First-principles data

Calculations on rhombohedral Ag2IrI6 (No. 148) with DFT (LDA) yield a D(E) averaged from about 0.2 eV below to about 0.2 eV above EF of 0.848 states/eV per atom, a Voigt–Reuss–Hill shear modulus of 11.99 GPa, a Young's modulus E in the Hill approximation of 31.88 GPa, a second-order elastic constant C11 of 60.34 GPa, a second-order elastic constant C12 of 29.70 GPa and a second-order elastic constant C13 of 20.57 GPa.
Calculations on monoclinic HfZrSi4C6 (No. 8) (biaxially strained by -1% in the (001) plane) with DFT-HSE06 yield a computed band gap of 1.22 eV.
Calculations on tetragonal V5Se4 (No. 87) with GAM yield an average volume per atom of 15.6 A^3/atom.
Calculations on Mg2Si (Pnma) (-1.6% uniaxial strain along [001]) with PET-OMat-S (machine-learned potential) yield an energy relative to the unstrained structure of 1.507 meV atom⁻¹ and a longitudinal stress in uniaxial tension (+) or compression (−) of -1.584 GPa.
With revTPSS, we obtain for orthorhombic ScZnAlSn (No. 47) (remark: doubtful: it includes the strain energy of another functional's geometry) a ΔHf of -0.42 eV per atom.
Calculations on triclinic C18H10F2N2O4 (No. 2) (P = 3 GPa) with HSE06+D3(BJ) yield a computed band gap of 0.00 eV.
With optB88-vdW, we obtain for trigonal Sr3NiAs2O9 (No. 164) a D(E) averaged from about 0.4 eV below to about 0.4 eV above EF of 0.294 states/eV per atom, a spin polarization around the Fermi energy of -59.87 % and a largest local magnetic moment (spin contribution) of 1.558 μ_B.
With rVV10, we obtain for triclinic C26H12S8 (No. 2) a maximum first-shell bond length around sulfur of 1.774 Å.
Calculations on monoclinic BiSeI (No. 11) (biaxially strained by +1% in the (100) plane) with r²SCAN+D3(BJ) yield an electron effective mass of 0.26 m_e.
With DFT-r2SCAN, we obtain for trigonal AcAgSeO6 (No. 149) a volumetric mass density of 6.673 g/cc, a ⟨dNN⟩ of 1.923 Å, a lattice parameter a of 5.315 Å, a c-axis length of 5.185 Å and a mean Se-site bond distance (CN = 6) of 1.801 Å.
With DFT-r2SCAN, we obtain for tetragonal Ca2Sr2SiGe (No. 115) a bulk modulus B of 34 GPa.
With HSE06+D3(BJ), we obtain for monoclinic TaPt3Se8 (No. 12) an average volume per atom of 20.3 A^3/atom.
Calculations on monoclinic MgLi2SiS2Se2 (No. 6) (Pm configuration, 50% heteroatomic pairs) with DFT-PBEsol yield a volumetric mass density of 2.779 g/cc, a ⟨dNN⟩ of 2.289 Å, a lattice parameter a of 6.861 Å, a b of 7.814 Å, a c-axis length of 6.868 Å and a conventional-cell β of 110.6 degrees.
With DFT-HSE06, we obtain for monoclinic CsRbI2O6 (No. 6) a computed band gap of 4.33 eV.
Calculations on orthorhombic ordered In0.25Ga0.75N (No. 25) with PET-OMat-S (machine-learned potential) yield a Voigt–Reuss–Hill shear modulus of 88.86 GPa, a Young's modulus E in the Hill approximation of 222.7 GPa, a ν (Hill average) of 0.253, a HV (empirical estimate) of 13.42 GPa, a longitudinal sound velocity vl (polycrystalline) of 6.591 km s⁻¹ and a speed of sound (shear waves, polycrystal) of 3.790 km s⁻¹.
Calculations on trigonal Ti3Si5C8 (No. 156) ((11-20)-plane biaxial strain: +2%, cell clamped out of plane) with TASK yield a computed lowest direct bandgap of 1.215 eV.
Calculations on monoclinic C3H8ClNO4 (No. 14) with PBE0 yield a computed band gap of 9.04 eV.
With PET-OMat-S (machine-learned potential), we obtain for Pb5Si3Ge2 (Cm) an average volume per atom of 31.2 A^3/atom.
Calculations on tetragonal Zr8Cu2FeNi (No. 89) (+5.4% [001]/[110] shear strain) with BEEF-vdW yield a D(E) averaged from about 0.4 eV below to about 0.4 eV above EF of 1.250 states/eV per atom.
With MGGAC, we obtain for orthorhombic Mg2La3LuO8 (No. 38) (remark: doubtful) a directional harmonic mean hole mass ⟨1/mh*⟩⁻¹ of 2.021 m_e.
Calculations on hexagonal Y5Ge3 (No. 193) (P = 3 GPa) with DFT-r2SCAN yield a D(E) averaged from about 0.4 eV below to about 0.4 eV above EF of 0.512 states/eV per atom.
In the lab, unstrained Si (orthorhombic o-Si24 (CAS zeolite type), Cmcm) shows a band gap of 1.3 eV (quasidirect, approximate). Calculations on open-framework Si (Si24) (Cmcm) (+0.8% uniaxial strain along [001]) with GFN1-xTB (tight binding) yield a computed band gap of 0.48 eV.
Calculations on tetragonal TiRhCoIn (No. 119) with DFT-PBEsol yield a ΔHf of -0.46 eV per atom.
Experimentally, unstrained Mo2B (I4/mcm) has a = 5.543, c = 4.735 Å (experimental value quoted from Kiessling). Experimentally, unstrained Mo2B (tetragonal, I4/mcm) has a density of 9.2 g/cm³ (298 K). With DFT-r2SCAN, we obtain for tetragonal Mo2B (-0.5% axial strain in the [001] direction) a lattice parameter a of 5.552 Å, a c-axis length of 4.733 Å, a volumetric mass density of 9.227 g/cc, a ⟨dNN⟩ of 2.374 Å, a shortest B–neighbor distance in the first coordination shell of 2.367 Å and a maximum first-shell bond length around boron of 2.377 Å.
With DFT (LDA), we obtain for tetragonal Ag3TlGa2S6 (No. 82) (remark: doubtful: it includes the strain energy of another functional's geometry) a ΔHf of -0.47 eV per atom.
Calculations on Ti4Rh4Bi3As (P-43m) with SOGGA yield an average volume per atom of 18.8 A^3/atom.
Calculations on tetragonal SrAu3Ga (No. 129) with DFT-HSE06 yield a D(E) averaged from about 0.2 eV below to about 0.2 eV above EF of 0.248 states/eV per atom.
Calculations on triclinic ZnGa3AsTe4 (No. 1) with PET-OMAD-S (machine-learned potential) yield a ΔHf of -0.32 eV per atom.
Calculations on cubic Pd7Cd (No. 225) (biaxially strained by +1.2% in the (110) plane) with DFT-HSE06 yield an average volume per atom of 15.6 A^3/atom.
Calculations on orthorhombic Sc6S2OSe6 (No. 44) (biaxially strained by -3.6% in the (001) plane) with DFT-r2SCAN yield an energy relative to the unstrained structure of 7.866 meV atom⁻¹ and an avg. in-plane stress (+ = tension) of -1.148 GPa.
Calculations on monoclinic TiMo2NiSi4 (No. 6) with DFT-PBEsol yield a volumetric mass density of 6.317 g/cc, a ⟨dNN⟩ of 2.397 Å, a lattice parameter a of 4.789 Å, a b of 3.917 Å, a c-axis length of 5.844 Å and a conventional-cell β of 99.94 degrees.
Calculations on rhombohedral BaCdS2O8 (No. 148) with DFT-r2SCAN yield a volumetric mass density of 4.522 g/cc, a ⟨dNN⟩ of 1.667 Å, a lattice parameter a of 5.003 Å, a c-axis length of 22.45 Å and a mean Cd-site bond distance (CN = 6) of 2.305 Å.